| Crystal | Space group | System | Theory | Remark | Result | experiment |
|---|---|---|---|---|---|---|
| diamond cubic Si | Fd-3m | B on Si's site next to interstitial Ni, charge -1, atom: Si with 1 B at 2.14 Å, 1 Ni at 2.37 Å and 3 Si at 2.37 to 2.43 Å, 2.1 Å from the defect | HSE06 ΔSCF on r2SCAN geometries | such values missed their lab check; one k-point can split like atoms by about 0.3 eV; the frozen core may make Si's shifts 10 to 20% too large | Si 2p core-level shift relative to the perfect crystal -0.24 eV | - |
| gas-phase reaction Cr(CO)5(NMe3) → Cr(CO)4(NMe3) + CO | - | - | PBE0-D3(BJ) | this method missed its lab check | bond dissociation enthalpy at 298 K 152.9 kJ/mol; entropy of reaction at 298 K and 1 bar 182 J/(mol K) | - |
| CH2OH adsorbed on Rh(111) precovered with 7.0 Cl per nm² | - | 1.01 nm² cell | rev-vdW-DF2 | - | nearest surface Rh distance from adsorbate C 2.09 Å; nearest surface Rh distance from adsorbate O 2.16 Å; intra-adsorbate C–H bond length 1.10 Å; intra-adsorbate C–O bond length 1.43 Å; intra-adsorbate O–H bond length 1.00 Å | - |
| hexagonal zirconium | P6$_3$/mmc, #194 | Ti diffusion via vacancies, on Zr's site, paired with a vacancy of Zr | optB86b-vdW on r2SCAN geometries | not checked against measurements | in-plane migration barrier, (001) plane 0.82 eV; upper-bound activation energy for migration in three dimensions 0.91 eV; highest saddle-point energy for solute jumps, relative to the most stable solute–vacancy pair 0.82 eV; solute–vacancy binding energy (positive = attractive) 0.01 eV | - |
| the reaction 17/3 NiAl(s) + NiCp(NO)(g) → 4/3 Ni5Al3(s) + 1/3 Al2O3(s) + AlN(s) + 15/4 C(s) + 5/4 CH4(g) | - | - | r2SCAN+rVV10//rev-vdW-DF2 | this method missed its lab check, putting depositions too far uphill | E$_{elec}$(products) − E$_{elec}$(reactants) -9.83 eV; reaction Gibbs energy at 200 °C with all gaseous species at partial pressures of 1 bar -9.46 eV; reaction Gibbs energy at 300 °C with all gaseous species at partial pressures of 1 bar -9.38 eV; reaction Gibbs energy at 400 °C with all gaseous species at partial pressures of 1 bar -9.30 eV | - |
| amorphous Ta$_2$O$_5$ surface bearing 4.7 OH groups per nm² | - | reaction O-H* + Ru(tmm)(CO)3 → O-Ru(CO)3(tmm·H)* (Ru(tmm)(CO)3 = tricarbonyl(trimethylenemethane)ruthenium) at a full inhibitor layer of ethanol (bound by EtOH + OH* → C2H5O* + H2O; 4.7 per nm²), less one molecule per cell,, 1.27 nm² cell | ωB97M-V//r2SCAN+rVV10 | not checked against measurements; one patch of a glass that a learned potential made; the slab has a lower form | apparent barrier (transition state vs. separated reactants) 0.57 eV; activation barrier relative to the adsorbed state 1.29 eV; E$_{TS}$(inhibited) − E$_{TS}$(uninhibited), each at its best site 0.33 eV; energy of the adsorbed products relative to the separated reactants -0.89 eV | - |
| tetragonal zirconium trialuminide | I4/mmm, #139 | off-center substitutional Ni at the Zr site, D023 structure | r2SCAN | not checked against measurements | relative formation energy of Ni (most stable site = 0) under extreme Al-rich conditions, at which a native defect forms at no energy cost 0.00 eV; relative formation energy of Ni (most stable site = 0) under extreme Zr-rich conditions, at which a native defect forms at no energy cost 2.81 eV; formation energy above that of the most favorable Ni site, for chemical potentials at the middle of their allowed range 0.94 eV | - |
| (Ca, Si)-codoped w-GaN with Ca on 16.7% and Si on 16.7% of cation sites | - | stress-free, one quasi-random Ga32Ca8Si8N48 cell, single domain | LDA | the same calculation in r2SCAN+rVV10 missed its lab check | piezoelectric charge constant d31 -2.4 pm/V; piezoelectric charge constant d15 -4.5 pm/V | - |
| gaseous CH2=C=CH2 | - | name: allene | CCSD(T)//ωB97X-D3(BJ) | - | IE_v 10.31 eV; first adiabatic ionization energy 9.66 eV | - |
| gaseous BH2N(C(CH3)(NCH3))(CH3) | - | - | PBE0-D3(BJ) | - | permanent electric dipole moment 4.02 D; HOMO level -6.27 eV; calculated HOMO-LUMO gap (E$_{LUMO}$ − E$_{HOMO}$) 5.92 eV; zero-point energy 404.0 kJ/mol; S° at 298 K 390 J/(mol K) | - |
| anatase TiO2 with 2 Bi for Ti and 1 O vacancy in 16 formula units | - | lowest arrangement found, stress-free, space group P-1, the ideal anatase cell's axes a ≤ b | LDA | not checked against measurements; the anatase cell is partly reconstructed | cell length a 3.713 Å; b 3.793 Å; cell length c 9.916 Å; volume per formula unit 34.88 Å3; largest deviation of α, β or γ from 90° 2.5 deg | - |
| Al3Sc | Pm-3m | H migration by the interstitial mechanism, at the highest saddle for diffusion in three dimensions, H next to 2 Al and 1 Sc | r2SCAN | rough, from a coarse k-mesh | trace of the relaxation volume tensor 4.4 Å3 | - |
| cubic hafnium mononitride | Fm$\bar{3}$m, #225 | in shear on (001) along [110], other stresses relaxed | PBEsol | - | true stress in shear at 21% strain 26.7 GPa; true stress in shear at 24.5% strain 29.5 GPa; true stress in shear at 28% strain 31.0 GPa; true stress in shear at 29.8% strain 31.1 GPa; true stress in shear at 31.5% strain 31.0 GPa; true stress in shear at 33.2% strain 30.3 GPa | - |
| CaNiGa2 | Cmcm | axes a < c < b | r2SCAN | - | a-axis length 4.009 Å; b 10.398 Å; unit cell dimension c 6.896 Å | a = 4.058, b = 10.364, c = 6.959 Å (293 K, Guinier X-ray powder diffraction, on the paper's own axes) |
| rock-salt zirconium mononitride | - | Mo at the Zr position ($\mathrm{Mo_{Zr}}$) | r2SCAN | not checked against measurements | principal value of the isotropic elastic dipole tensor, P (positive = expansive) -6.2 eV | - |
| non-crystalline In–Ga–Zn oxide with [In]:[Ga]:[Zn] = 1:1:2 | - | Zn atom (bonded to 4 O; 3.12 Å from the defect) at an O vacancy (charge 0; the missing O was bonded to 2 In and 1 Ga; nearest metals In at 2.0 Å, In at 2.4 Å, Ga at 2.6 Å, Zn at 3.1 Å and In at 3.8 Å) | HSE06 on r2SCAN geometries | such values missed their lab check; a learned potential made the glass | C_Q (e²qQ/h) of ⁶⁷Zn -22.9 MHz | - |